Within DFT-LDA, Cd3HgTe4 (010) in Cm (6.9 Å thick film) (remark: doubtful: it includes the strain energy of another functional's geometry) is found to have a surface energy per unit area of 0.29 J/m².

An Ag dopant on a Cu site in Cu3Sn in P63/mmc (on 1 of 18 sublattice sites) was studied in DFT-LDA, where its density of states N(E) averaged over approximately EF ± 0.4 eV equals 0.254 states/eV per atom.

Within r²SCAN+D3(BJ), a freestanding sheet of alpha-V2O5 in Pmmn (1-layer slab) is found to have a mean nearest-neighbor separation of 1.683 Å, a thickness d from the bottommost to the topmost atom of 4.316 Å, a cell parameter a of 3.550 Å and a lattice parameter b of 11.23 Å.

Cd4S2SeTe in Pm was studied in mBJ, where its conduction-band effective mass equals 0.21 m0.

Within rev-vdW-DF2, VW3Si8 (010) in Immm (11.8 Å thick film) (remark: doubtful: it includes the strain energy of another functional's geometry) is found to have a surface energy per unit area of 2.67 J/m².

Within rigid-ion Morse (force field), GeSiO4 in I41md is found to have a volume per atom of 8.9 Å3/atom.

Pt3Au2Cu in C2/m was studied in EAM (force field), where its GH equals 48.16 GPa and its polycrystalline Young's modulus (Hill) equals 134.8 GPa.

Within AM05, corundum-type In2O3 (10-11) (9.2 Å thick film) is found to have a computed bandgap energy of 0.82 eV. When bulk In2O3 (corundum (α), R-3c) is measured, the optical gap is 3.7 eV.

CaBi2 (001) in Cmcm (4.5 Å thick film) was studied in rSCAN (remark: doubtful: it includes the strain energy of another functional's geometry), where its surface energy per unit area equals 0.44 J/m².

A freestanding sheet of Mg3CdI8 was studied in PET-OMAD-S (machine-learned potential) (remark: doubtful: the cell and its end members may not have kept one structure), where its E_mix (reference: CdI2 and MgI2 sheets of the same type) equals 0.949 meV atom⁻¹.

Mg2Cd2SeTe3 in Cm was studied in PBEsol+D3(BJ) (remark: doubtful: it includes the strain energy of another functional's geometry), where its heat of formation equals -0.56 eV atom⁻¹.

A neutral S-site vacancy in 2H-WS2 (24-atom cell, S-rich growth conditions) was studied in PBE+D3(BJ), where its defect formation enthalpy ΔHf equals 3.46 eV.

Ga2NAs (11-20) in P3m1 (3.6 Å thick film) was studied in PET-MAD-S 1.6 (machine-learned potential), where its surface energy per unit area equals 0.11 J/m².

Within GGA-PBE, a P dopant on a N site (site 3 of 6) in Ga2AlN3 in Cm (on 1 of 18 sublattice sites) is found to have a computed largest energy gap near the Fermi level of 1.855 eV and a computed E_LUMO − E_HOMO of 1.855 eV. Experiment gives Ga2AlN3 (alloy, P63mc) a band gap of 4.09 eV (film, photoluminescence peak).

Within r²SCAN, C substituting for N (next to 2 Al and 4 Sc) in AlSc4N5 in I4/m (1 in 15) is found to have a ΔE_sub of 4.14 eV.

NaBiS2 in Fdd2 was studied in HSE03, where its computed bandgap energy equals 1.59 eV. When NaBiS2 (alloy, Fm-3m) is measured, the band gap is 1.4 eV (nanostructure, optical absorption).

Within GGA-PBE, Na2AgBi3S6 in P-1 is found to have a cell parameter a of 4.053 Å, a lattice parameter b of 7.130 Å and a unit-cell parameter c of 10.68 Å.

C54 TiSi2 (at a (010) biaxial strain of -3%) was studied in GGA-PBE, where its density of states N(E) averaged over approximately EF ± 0.4 eV equals 0.348 states/eV per atom.

A neutral Y-site vacancy in Mg2Y Laves phase (36 atoms per supercell) was studied in GGA-PBE, where its density of states N(E) averaged over approximately EF ± 0.4 eV equals 1.004 states/eV per atom.

InAl3O6 in Cm was studied in HSE06@PBE, where its computed largest energy gap near the Fermi level equals 4.979 eV and its computed E_LUMO − E_HOMO equals 4.979 eV.

In substituting for Zn in β-brass (CuZn) in Pm-3m (1 in 16) was studied in PET-OMAD-S (machine-learned potential), where its ΔE_sub equals 0.49 eV.

TiGeSi in P21/c was studied in r²SCAN, where its density of states N(E) averaged over approximately EF ± 0.4 eV equals 0.322 states/eV per atom.

PbSnS2 (100) in C2/m (8.2 Å thick film) was studied in HSE, where its computed bandgap energy equals 1.47 eV. Measurements on bulk PbSnS2 (Pnma) find an optical gap of 1.05 eV.

Within GGA-PBE, Pb2ZrTiO6 in P4mm is found to have a low-frequency dielectric constant of 78.8. As measured, PbZr0.5Ti0.5O3 (tetragonal perovskite, mainly c-axis oriented, slight rhombohedral content, P4mm) has a static permittivity of 250 (film, along c, 300 K, LCR meter).